Computed values

| crystal | space group | case | method | remark | result | expt. |
|---|---|---|---|---|---|---|
| MnSe | P-3m1 | - | HSE06 | not the ground state | theoretical band gap 0.00 eV | MnSe (NaCl type, Fm-3m): band gap = 2.5 eV |
| C10H6Cl2N2S2 | #2 | at 3 GPa | r2SCAN+D3(BJ) | - | longest distance from N to its first shell of neighbours 1.372 Å; change in volume -13.39 % | - |
| H4FeO2Br2 | C2/m | spins up-down-up-down | r2SCAN | - | largest spin moment on one atom 3.625 μB; energy relative to the parallel start 5.819 meV per Fe atom | - |
| Ag4In3 | #139 | at 20 GPa | PBEsol | - | density of states within about 0.2 eV of the Fermi level 0.253 states/eV per atom | - |
| CaF2I2Rb2 | #139 | - | r2SCAN | - | electron effective mass 0.36 m_e | - |
| Ag7In | #47 | - | LDA | - | density of states within about 0.2 eV of the Fermi level 0.267 states/eV per atom | - |
| AlNi2Pd | #123 | - | r2SCAN | - | longitudinal speed of sound in a polycrystal 6.029 km/s; transverse speed of sound in a polycrystal 3.206 km/s; elastic Debye temperature 463.1 K | - |
| rock-salt OZn | #225 | - | LDA+U | - | Poisson's ratio (Hill average) 0.312; longitudinal speed of sound in a polycrystal 6.491 km/s; transverse speed of sound in a polycrystal 3.391 km/s; elastic Debye temperature 556.0 K | OZn (P63mc): longitudinal speed of sound = 6350 m/s, transverse speed of sound = 2.84 km/s (Voigt-Reuss-Hill average of measured elastic constants); OZn (wurtzite, P63mc): Debye temperature = 419.1 K (298 K, from elastic constants, Hill average of single-crystal elastic constants, ultrasonic pulse); OZn (zincite, P63mc): Poisson's ratio = 0.357 (polycrystal, 298 K, 99% dense, ultrasonic interferometry) |
| Co2TaY2 | #71 | +3% biaxial strain in the (001) plane | SevenNet-0 (machine-learned potential) | - | energy relative to the unstrained cell 6.949 meV/atom; mean in-plane stress, positive in tension 1.502 GPa | - |
| CuIrMoW | #25 | +2% uniaxial strain along [010] | SCAN | - | density of states within about 0.2 eV of the Fermi level 0.644 states/eV per atom; mean Fermi velocity 4.149 10⁵ m/s | - |
| C16H11ClO | P1 | +2.25% uniaxial strain along [010] | HISS | doubtful | electron effective mass 5.33 m_e | - |
| Mo2Re2S7Se | P3m1 | - | optB88-vdW | - | density of states within about 0.4 eV of the Fermi level 0.517 states/eV per atom | - |
| MnP2PdZr4 | #6 | - | LDA | - | magnetic moment 0.15 μB/atom | - |
| Ca2PdAu3In2 | P3m1 | at 1 GPa | SevenNet-l3i5 (machine-learned potential) | - | volume 22.3 Å³/atom | - |
| LaAgPb2Al | I-4m2 | on the lattice of LaAgGa2Al | r2SCAN | - | mean distance to the nearest neighbour 2.734 Å; mean distance from the Pb site to its 5 nearest neighbours 2.599 Å | - |
| AlCTi2 MAX phase | #194 | -2% uniaxial strain along [0001] | LDA | - | density of states within about 0.2 eV of the Fermi level 0.335 states/eV per atom | - |
| Cd5Hg2S7 | #119 | - | LDA | - | hole mass (harmonic mean over directions) 0.232 m_e | - |
| Mn4NbW | #164 | - | r2SCAN | - | bulk modulus 292 GPa | - |
| Ag2Br5HfI | #107 | - | r2SCAN+rVV10 | - | volume 35.1 Å³/atom | - |
| BeCd6Te7 | #146 | - | GW (G0W0@r2SCAN) | - | theoretical band gap 1.96 eV | - |
| C6H28N6S6Ge2 | #2 | - | mBEEF | doubtful: it includes the strain energy of another functional's geometry | formation energy -0.27 eV/atom | - |
| AlCr2O6Sc | #146 | - | r2SCAN | - | volume 9.9 Å³/atom | - |
| beta-PtTi | - | - | PBEsol | - | volume 15.5 Å³/atom | volume = 16.26 Å³/atom (diffraction) |
| BaCa5O6 | #12 | +3% biaxial strain in the (001) plane | SevenNet-l3i5 (machine-learned potential) | - | volume 16.2 Å³/atom | - |
| BiCu6SbSe8 | #38 | +3.6% biaxial strain in the (001) plane, other dimensions held | r2SCAN | doubtful: the average over energy may be far from the value at the Fermi level itself, and can even change the other way | density of states within about 0.4 eV of the Fermi level 0.619 states/eV per atom | - |
| SeTe5Ti3 | #156 | +3% shear strain between [1-100] and [11-20] | r2SCAN+D3(BJ) | - | theoretical band gap 0.00 eV | - |
| TaW3Se8 | P-6m2 | +1% uniaxial strain along [11-20] | r2SCAN+D3(BJ) | - | density of states within about 0.4 eV of the Fermi level 0.198 states/eV per atom; energy relative to the unstrained cell 1.084 meV/atom; uniaxial stress, positive in tension 1.729 GPa | - |
| AgI5In4 | #166 | - | PBEsol | - | elastic Debye temperature 102.3 K | - |
| GaInSSe | #186 | - | vdW-DF-cx | - | theoretical smallest direct gap 0.682 eV | - |
| SrSiF6 | R-3 | - | r2SCAN | - | median energy of the optical transitions 18.72 eV | - |
| Fe2GeMo | #40 | - | r2SCAN | - | volume 13.5 Å³/atom | - |
| LiO6RuY2 | #14 | - | MACE-MPA-0 (machine-learned potential) | without LO-TO splitting | highest zone-center phonon 636 cm-1 | - |